First-principles data

Compound	Symmetry	Theory	Theoretical smallest direct gap [eV]	measured
BaCu2Se2	P-3m1	evGW0@PBEsol	1.165	BaCu2Se2 (Pnma): optical gap 1.8 eV (roughly, at room temperature, by optical transmission and diffuse reflectance, on a polycrystal)